[r²SCAN] Ti4CoNi3Si4 (Pm): density = 5.774 g/cm³, mean distance to the nearest neighbour = 2.378 Å, lattice constant a = 6.126 Å, lattice constant b = 3.640 Å, lattice constant c = 6.948 Å, β of the conventional cell = 90.29 °
[GGA-PBEsol] Cu3As (P63/mmc): density = 8.181 g/cm³, mean distance to the nearest neighbour = 2.393 Å, lattice constant a = 4.135 Å, lattice constant c = 7.279 Å, mean distance from the Cu site to its first shell of neighbours = 2.622 Å; vs experiment: Cu3As (hexagonal): density 7.85 g/cm³
[GGA-PBE] B2 AlRu: density = 7.850 g/cm³, mean distance to the nearest neighbour = 2.601 Å, lattice constant a = 3.003 Å, mean distance from the Ru site to its 8 nearest neighbours = 2.601 Å; vs experiment: density 7.95 g/cm³ (B2), a = 2.992 Å (diffraction)
[DFT-LDA] LaPO4 (Cmcm): density = 5.795 g/cm³, mean distance to the nearest neighbour = 1.748 Å, lattice constant a = 3.848 Å, lattice constant b = 12.69 Å, lattice constant c = 5.491 Å, mean distance from the P site to its 6 nearest neighbours = 1.912 Å; vs experiment: LaPO4 (monazite, P21/c): density 5.08 g/cm³ (calculated from cell)
[GGA-PBEsol] tetragonal O6Sr2TiZr (P4mm): density = 5.213 g/cm³, mean distance to the nearest neighbour = 2.100 Å, lattice constant a = 4.003 Å, lattice constant c = 8.158 Å, mean distance from the Sr site to its 4 nearest neighbours = 2.642 Å
[GGA-PBEsol] PbReO3 (P63mc): density = 9.284 g/cm³, mean distance to the nearest neighbour = 2.063 Å, lattice constant a = 5.818 Å, lattice constant c = 5.386 Å, mean distance from the Pb site to its 3 nearest neighbours = 2.325 Å
[GGA-PBEsol] CuIn (R-3m): density = 8.537 g/cm³, mean distance to the nearest neighbour = 2.752 Å, lattice constant a = 3.093 Å, lattice constant c = 12.56 Å, mean distance from the Cu site to its 6 nearest neighbours = 2.752 Å
[GGA-PBEsol] orthorhombic GaInSb2 (Ima2): density = 5.627 g/cm³, mean distance to the nearest neighbour = 2.697 Å, lattice constant a = 8.941 Å, lattice constant b = 8.951 Å, lattice constant c = 12.63 Å
[r²SCAN] tetragonal CaMgS2 (P4/mmm): density = 2.590 g/cm³, mean distance to the nearest neighbour = 2.741 Å, lattice constant a = 3.877 Å, lattice constant c = 5.482 Å, mean distance from the Ca site to its 6 nearest neighbours = 2.741 Å
[GGA-PBEsol] B2 IK, +0.8% biaxial strain in the (110) plane: density = 3.605 g/cm³, mean distance to the nearest neighbour = 3.658 Å, shortest distance from I to its first shell of neighbours = 3.658 Å, longest distance from I to its first shell of neighbours = 3.694 Å, strain normal to the (110) plane = -0.669 %; vs experiment: unstrained IK (NaCl type, Fm-3m): density 3.12 g/cm³
[GGA-PBEsol] cubic Co2NiO4 (Fd-3m): density = 6.313 g/cm³, mean distance to the nearest neighbour = 1.897 Å, lattice constant a = 7.970 Å, mean distance from the O site to its 4 nearest neighbours = 1.897 Å; vs experiment: density 5.99 g/cm³ (spinel, powder, theoretical (X-ray) density), a = 8.121 Å (spinel)
[GGA-PBEsol] Sc2NAs (P3m1): density = 3.775 g/cm³, mean distance to the nearest neighbour = 2.224 Å, lattice constant a = 3.744 Å, lattice constant c = 6.481 Å, mean distance from the Sc site to its first shell of neighbours = 2.187 Å